Formula, Symmetry, System, Method, V/N [Å³ per atom], measured
Cd3In3P3Se2S, Cm, -, r2SCAN, 26.6, -
Ag2HgSiSTe3, Cm, -, rev-vdW-DF2, 29.7, -
chalcopyrite AgGaSe2, I-42d, +1.6% uniaxial strain along [110], HSE06, 25.2, unstrained AgGaSe2 (I-42d): volume 24.42 Å³/atom (diffraction)
antifluorite Mg2Ge, Fm-3m, -, PBEsol, 21.4, -
antiperovskite La3InO, Pm-3m, external pressure of 1 GPa, HSE06, 25.8, -
ilmenite CdSnO3, R-3, +0.75% uniaxial strain along [11-20], LDA, 12.8, -
AuNiTe2, R-3m, -, r2SCAN, 21.2, -
Ag2GeMoN4, I-4, -, PBEsol, 13.3, -
NaMgBi, F-43m, -, PET-OMAD-S+D3(BJ) (machine-learned potential), 27.7, -
Y2LuAlO, P4/mmm, external pressure of 5 GPa, MS0, 19.6, -
rock-salt calcia, -, -, rev-vdW-DF2, 14.0, "volume 13.95 Å³/atom (298 K, diffraction)"
HfAl7, Fm-3m, -, r2SCAN, 16.6, -
Li3Ag3Sb2O8, R3, -, r2SCAN, 13.3, -
Pb2Cd2SeTe3, Pm, -, r²SCAN+rVV10, 34.0, -
Sr3MgO, Pm-3m, -, vdW-DF, 30.3, -
HfZrSe3Te, P3m1, uniaxial strain ε = -0.75% along [1-100], r²SCAN+D3(BJ), 26.6, -